{"compound": "Nb4Co8Al3Si", "space_group": "I4/mmm", "method": "DFT (r2SCAN)", "density ρ [g/cm3]": 7.63, "energy above the convex hull of competing phases [meV per atom]": 17, "E_coh [eV atom⁻¹]": 5.39, "DOS at the Fermi level [per eV per atom]": 0.13}
{"compound": "Ga2Ir2Li5", "space_group": "P-3m1, trigonal", "method": "DFT (r2SCAN)", "heat of formation [eV atom⁻¹]": -0.4}
{"compound": "barium holmium tantalate", "space_group": "I4/m, tetragonal", "method": "DFT (r2SCAN)", "remark": "4f levels left out", "calculated band gap Eg [eV]": 4.1}
{"compound": "beryllium phosphorus nitride", "space_group": "I-42d, tetragonal", "method": "DFT (PBE)", "heat of formation [eV atom⁻¹]": -0.5}
{"compound": "SnHgBa", "space_group": "P6_3mc, hexagonal", "method": "hybrid DFT (HSE06)", "calculated band gap Eg [eV]": 0.0}
{"compound": "antimony telluroiodide", "space_group": "Pnma, orthorhombic", "method": "hybrid DFT (HSE06)", "calculated band gap Eg [eV]": 1.5, "measured": "SbTeI (phase not stated): optical gap = 1.28 eV (in the basal plane, light polarised E perpendicular to c)"}
{"compound": "Rb2PbTa2O7", "space_group": "I4/mmm", "method": "hybrid DFT (HSE06)", "calculated direct band gap [eV]": 4.34}
{"compound": "B7Se2", "space_group": "C2/m, monoclinic", "method": "a learned potential, which relaxed it where DFT didn't", "relaxed volume (MLIP only) [Å3/atom]": 10.84, "E_form (relaxed and evaluated with an ML potential) [eV atom⁻¹]": -0.055, "ML-predicted energy above hull at the ML-relaxed geometry [meV per atom]": 85}
{"compound": "Hg2LaF7", "space_group": "Imm2, orthorhombic", "method": "DFT (r2SCAN)", "calculated band gap Eg [eV]": 2.4}
{"compound": "InPtSm", "space_group": "P-62m, hexagonal", "method": "DFT (PBE)", "volume per atom [Å3/atom]": 23}
{"compound": "NiCuK4S4", "space_group": "P-1, triclinic", "method": "DFT (r2SCAN)", "max. atomic moment [μB]": 1.42, "saturation magnetization [T]": 0.00, "min(E_non-FM) − EFM [meV per magnetic atom]": -6}
{"compound": "MgB2C2", "space_group": "Cmce", "method": "DFT (r2SCAN)", "density ρ [g/cm3]": 2.44, "energy above the convex hull of competing phases [meV per atom]": -117, "E_coh [eV atom⁻¹]": 6.09}
{"compound": "BaLi3NaTe3", "space_group": "Pmm2, orthorhombic", "method": "DFT (PBEsol)", "density ρ [g/cm3]": 4.29}
{"compound": "CrLi2H7", "space_group": "Imm2, orthorhombic", "method": "DFT (r2SCAN)", "magnetic moment per atom [μB/atom]": 0.0}
{"compound": "Pt3Ir6Ca2B6", "space_group": "C222, orthorhombic", "method": "DFT (r2SCAN)", "density ρ [g/cm3]": 13.10, "E_coh [eV atom⁻¹]": 6.48, "DOS at the Fermi level [per eV per atom]": 0.18}
{"compound": "Ba5Ga5Pb", "space_group": "P-6m2", "method": "DFT (r2SCAN)", "density ρ [g/cm3]": 5.98, "energy above the convex hull of competing phases [meV per atom]": 9, "E_coh [eV atom⁻¹]": 3.07, "DOS at the Fermi level [per eV per atom]": 0.35}
{"compound": "TlCs5Te2S", "space_group": "Pm, monoclinic", "method": "optB86b-vdW", "density ρ [g/cm3]": 4.85}
{"compound": "VAgRb2Se4", "space_group": "Fddd, orthorhombic", "method": "r²SCAN+rVV10", "volume per atom [Å3/atom]": 30, "measured": "volume = 30.71 Å³/atom (diffraction)"}
{"compound": "Ti2B2C", "space_group": "P6_3/mmc, hexagonal", "method": "DFT (PBE)", "volume per atom [Å3/atom]": 9}
{"compound": "sodium orthothioborate", "space_group": "Cc, monoclinic", "method": "DFT (PBE)", "volume per atom [Å3/atom]": 23, "measured": "Na3BS3 (C2/c): volume = 20.90 Å³/atom (diffraction)"}
{"compound": "cubic Laves phase Ir2Lu", "system": "(1 0 0) surface", "method": "DFT (r2SCAN)", "E_surf [J m⁻²]": 2.2}
{"compound": "Cu2P2O7", "space_group": "C2/m", "method": "DFT (PBEsol)", "max. atomic moment [μB]": 0.54, "saturation magnetization [T]": 0.00, "min(E_non-FM) − EFM [meV per magnetic atom]": -64}
{"compound": "LuCa2LiO4", "space_group": "Fmm2, orthorhombic", "method": "DFT (r2SCAN)", "volume per atom [Å3/atom]": 13}
{"compound": "ordered Cs0.5Rb0.5Cl", "space_group": "P4/mmm, tetragonal", "method": "r²SCAN+rVV10", "heat of formation [eV atom⁻¹]": -2.3}
{"compound": "Ba2SeCl3", "space_group": "I4/mmm, tetragonal", "method": "hybrid DFT (HSE06)", "calculated direct band gap [eV]": 2.80}
{"compound": "FeLiK2H6", "space_group": "Fm-3m, cubic", "method": "DFT (r2SCAN)", "max. atomic moment [μB]": 0.90, "saturation magnetization [T]": 0.10, "absolute spin polarisation at the Fermi level [%]": 100, "min(E_non-FM) − EFM [meV per magnetic atom]": 0.0}
{"compound": "PbNa2I4", "space_group": "I4/mmm, tetragonal", "method": "DD-r²SCANH with spin-orbit coupling", "smallest vertical gap relative to the band gap Eg, both from DD-r2SCANH [eV]": 0.00}
{"compound": "FePO3F", "space_group": "Cmc2_1, orthorhombic", "method": "r²SCAN+U", "magnetic moment per atom [μB/atom]": 0.0}
{"compound": "Fe2NaKO4", "space_group": "P2_1, monoclinic", "method": "DFT (PBE)", "calculated direct band gap [eV]": 1.62}
{"compound": "YbP2O4Cl", "space_group": "Imma, orthorhombic", "method": "DFT (PBEsol)", "energy to promote an f electron to empty band states (Hubbard-I limit) [eV]": 8.5}
{"compound": "TiZr3Ca4O12", "space_group": "P-1, triclinic", "method": "hybrid DFT (HSE06)", "volume per atom [Å3/atom]": 12}
{"compound": "La2CI2", "space_group": "R-3m", "method": "r²SCAN+rVV10", "calculated band gap Eg [eV]": 0.5}